formula; space group; case; measured; functional; remark; volume [Å³/atom]
Ca5Ir3S12; P-62m; -0.8% uniaxial strain along [1-100]; -; DFT-HSE06; -; 20.4
α-P3N5; C2/c; -; P3N5 (Imm2): volume 9.25 Å³/atom (diffraction); vdW-DF2; -; 12.7
NpNi2Si2; I4/mmm; +1.5% (110) biaxial strain; -; DFT-PBEsol; -; 14.6
ScFeAl2; Cmcm; no spin; -; DFT-PBEsol; -; 15.6
ordered NbReS3.5Te0.5; Pm; -; -; HSE06+D3; -; 19.0
niobium dioxide; I4_1/amd; +3% (001) biaxial strain; unstrained NbO2 (I41/a): volume 11.72 Å³/atom (diffraction); MACE-MPA-0 (machine-learned potential); -; 13.3
ordered Mo0.5W0.5Ir3Ge4; R3; under 8 GPa pressure; -; SevenNet-l3i5 (machine-learned potential); -; 14.5
Si4AsN3O2; Cc; ordered, space group P1, 31% unlike pairs; -; DFT-HSE06; -; 13.3
Y6UO12; R-3; -; -; DFT-r2SCAN; -; 14.1
SrCu2SiS4; P-42c; under 1.5 GPa pressure; -; DFT-PBEsol; -; 20.2
ordered W0.25Mo0.75Se2; P-6m2; -3% (0001) biaxial strain; -; rev-vdW-DF2; -; 19.6
C12H7NO3; P-1; at 1 GPa; C12H7NO3 (P-1) at ambient pressure: volume 10.20 Å³/atom (293 K, diffraction); HSE06+D3; -; 9.3
ordered Sn0.25Ge0.75O2; C2/m; -; -; DFT-r2SCAN; -; 10.0
PbPr2Sc2O7; I4/mmm; -; -; PET-OMat-S (machine-learned potential); -; 14.4
MnRh5Ga6; Immm; -; -; DFT-r2SCAN; -; 13.3
PbGeP2; I-42d; -; -; WC; -; 23.0
TaTi5Fe4Cu2; I4/mmm; -; -; DFT-r2SCAN; -; 13.5
PbMgSn3Se2Te3; Amm2; -; -; DFT-PBEsol; -; 28.7
RbBrI6; R-3m; -; -; DFT-PBEsol; -; 45.9
SrAgSn; P-62m; -; -; DFT-PBEsol; -; 25.8
SrVSb2; R-3m; -; -; MACE-MPA-0 (machine-learned potential); doubtful: it relaxed to a cell whose proportions differ from the given one's by over 8%; 27.8
Ti2AlC MAX phase; P6_3/mmc; -1% [0001] uniaxial strain; -; DFT-r2SCAN; -; 13.8
ordered InP0.2As0.8; Imm2; +0.75% (100) biaxial strain; -; vdW-DF-cx; -; 28.6
Ga2SeTe2; Imm2; +1.5% [100] uniaxial strain; -; PET-OMAD-S+D3(BJ) (machine-learned potential); -; 27.1